huntite-type GdCr3(BO3)4: theory against experiment

### Highest zone-center phonon (calculated without LO-TO splitting)
| source | value | notes |
|---|---|---|
| r²SCAN+U | 1331 cm⁻¹ | calculated |
| lab | 1325 cm⁻¹ | powder, IR absorption in KBr |

### Lattice constant c
| source | value | notes |
|---|---|---|
| PBE+U | 7.647 Å | calculated |
| lab | 7.498 Å | alpha, rhombohedral huntite-type, 300 K, hexagonal setting, powder XRD |

### Lattice constant a
| source | value | notes |
|---|---|---|
| PBE+U | 9.604 Å | calculated |
| lab | 9.47 Å | alpha, rhombohedral huntite-type, 300 K, hexagonal setting, powder XRD |